Calculated properties

Rb3Co2O5 (Cmc21) / r²SCAN+U / computed electronic band gap 1.40 eV
tetragonal TeO2 (P42/ncm) / HSE / computed electronic band gap 4.13 eV [observed: TeO2 (P41212): optical gap 3.5 eV]
hexagonal sodium molybdenum chloride (Na3MoCl6) (P63/mcm) / HSE / computed electronic band gap 3.81 eV
monoclinic manganese cobalt boride (Mn3Co3B2) (P21) / r²SCAN / computed electronic band gap 0.00 eV
chalcopyrite BeGeAs2 / HSE / computed electronic band gap 1.28 eV
monoclinic sodium strontium bismuth oxide (NaSrBiO3) (Cc) / HSE / computed electronic band gap 3.61 eV
monoclinic iron gallium oxide (FeGa2O4) (P21/m) / r²SCAN+U / computed electronic band gap 0.71 eV
orthorhombic RuTeSe (Pca21) / HSE / computed electronic band gap 1.13 eV
cubic lead iridium sulfide (PbIr2S4) (Fd-3m) / HSE / computed electronic band gap 0.76 eV
CdFe2F6 (C2/c) / HSE / computed electronic band gap 2.76 eV
CsCl-type NaF / r²SCAN+D3 / computed electronic band gap 7.22 eV [observed: NaF (Fm-3m): band gap 11.5 eV]
hexagonal potassium calcium arsenide (KCaAs) (P63/mmc) / HSEsol / computed electronic band gap 1.43 eV